r2SCAN+D3(BJ)-ATM gives C7H5Br2NO2 [P-1] (at 3 GPa) an average volume per atom of 10.5 Å^3/atom. In experiments on C7H5Br2NO2 (P-1) at ambient pressure, the volume is 12.35 Å³/atom (293 K, diffraction).
PBEsol predicts that MnFe2Pd2Ni7 [No. 25] ((001) biaxial strain, ε = +1.5%) has an average volume per atom of 11.6 Å^3/atom.